- Mn2CuCoSnGe [P-6m2], m/n superlattice, m = 1, n = 1: LDA net magnetic moment 1.2 μB per atom
- SrPbBiTaO6 [Cm], 1 + 1 superlattice: PBEsol (remark: doubtful) hole mass (harmonic mean over directions) 0.715 m_e
- Ga2NP [P3m1]: PBE volume 16 Å³ per atom
- Mg3O2S [P-3m1]: PBEsol calculated band gap 0.4 eV
- MgInNb6 [P-4m2], m/n superlattice, m = 2, n = 2: PBEsol volume 18 Å³ per atom
- AsSbSe2Te, two-dimensional crystal: PBEsol+D3(BJ) (remark: doubtful) electron affinity 4.7 eV
- Zn2Cd2S2TeSe [Fmm2], 1 + 1 superlattice: Stillinger-Weber (force field) bulk modulus 66 GPa
- ZrTe2 (zirconium(IV) telluride), two-dimensional crystal, two monolayers stacked with a 180° twist, tellurium above deeper-lying tellurium: optB88-vdW work function 5.0 eV
- YRhAs [I41md]: vdW-DF2 density of states within about 0.4 eV of the Fermi level 0.519 states/eV per atom
- In4P2SbAs [P-4m2], m/n superlattice, m = 2, n = 2: PBEsol volume 28 Å³ per atom
- Zr2GeSiO8 [Pm]: HSE06@PBE calculated band gap 4.3 eV
- Ta [Im-3m]: PBE volume 18 Å³ per atom [lab value: volume 18.01 Å³/atom (diffraction)]
- Sn2Ge2S3Se4Te [P3m1], 2 + 2 superlattice: rev-vdW-DF2 volume 24 Å³ per atom
- SnS2 (tin(IV) sulfide), two-dimensional crystal, bilayer, parallel stacking, S over Sn: r2SCAN+D3(BJ) ionization potential 7.1 eV
- Ir4NiCu3 [P2]: MACE-MPA-0 (machine-learned potential) elastic Debye temperature 336.8 K
- LiAu3 [P63/mmc]: RPBE (remark: doubtful: it includes the strain energy of another functional's geometry) formation energy -0.3 eV per atom
- CdI2 (cadmium(II) iodide), two-dimensional crystal, two monolayers stacked with a 180° twist, iodine above deeper-lying iodine: LDA ionization potential 6.3 eV
- cubic SrTiO3 [Pm-3m]: revPBE calculated band gap 1.9 eV [lab value: band gap 3.25 eV (perovskite, ellipsometry)]
- MoReS2Se2 [Cm]: PBE+D3(BJ) mean distance from Se to its 3 nearest neighbours 2.542 Å
- Li2TaNbO6 [R3]: PBE volume 11 Å³ per atom
- VSSe, two-dimensional crystal, bilayer, parallel stacking, Se over V: LDA net magnetic moment 0.0 μB per atom
- WO2 (tungsten(IV) oxide), two-dimensional crystal: r2SCAN calculated smallest direct gap 2.102 eV
- InGaSe2, two-dimensional crystal, bilayer, parallel stacking, Se over Se: PBE+D3(BJ) (remark: doubtful) electron affinity 4.6 eV
- Y2TaNbO8 [P2], m/n superlattice, m = 1, n = 1: SCAN (remark: doubtful: it includes the strain energy of another functional's geometry) formation energy -3.5 eV per atom